Simulation summary

OsZn16Sn15Sb16P16 (space group P1)
functional: r2SCAN+rVV10
density: 5.44 g/cm3
energy above the lowest-energy combination of other phases: 64 meV atom⁻¹
energy of cohesion: 3.08 eV per atom

HfCuSiAs (space group P4/nmm)
functional: r2SCAN+rVV10
total magnetic moment per atom: 0.00 Bohr magnetons per atom

ZnAlSbTe (space group Pmm2)
functional: DFT-HSE06
calculated direct gap Eg^dir: 1.55 eV
calculated band gap in the presence of spin-orbit coupling: 1.18 eV

CdAl4Sb4S (space group R3m)
functional: an optimally tuned hybrid (PBE-based)
tuned percentage of short-range HF exchange: 35.3 %
position variance ⟨r²⟩ − ⟨r⟩² of the tuning Wannier function: 4.08 Å²

NiPdSi2 (space group Pmc2_1), isolated Sc solute atom
functional: DFT-r2SCAN
solution energy of Sc: -0.79 eV
dissolution energy of scandium at saturation: 1.32 eV
lattice volume change per dissolved scandium atom: 6.1 Å³

strontium orthoplumbate (space group Pbam)
functional: r2SCAN+rVV10
volume: 15.5 A^3/atom
lab value: volume = 15.47 Å³/atom (diffraction)

SrGa2Te4 (space group Cccm)
functional: G₀W₀@r2SCAN (with r2SCAN's spin-orbit coupling added)
minimum vertical band gap from one-shot GW with spin-orbit coupling: 1.57 eV
calculated G₀W₀+SOC gap difference Eg(direct) − Eg(fundamental): 0.34 eV

Sr5Sb3 (space group P6_3/mcm)
functional: DFT-r2SCAN
average energy of a set of vacancies: 1.05 eV

Zn15BO16 (space group Cm)
functional: r2SCANh
E_f: -1.67 eV per atom

Cr5Si3(100) surface (space group I4/mcm), spin-restricted
functional: DFT-r2SCAN
γ_surf: 2.36 J m⁻²

Ta2MnFe3 (space group P6_3/mmc), double counting: fixed, kelvin: 600
functional: r2SCAN+DMFT at 600 K with a fixed double counting
magnetic-ion contribution to the states at the poorer edge of the DMFT gap (0 if there is no gap or a wide band sets it): 0.00 %

Zr3SbN (space group Cmcm), neutral N vacancy
functional: DFT-r2SCAN
change in net spin moment caused by a single vacancy: 0.00 μB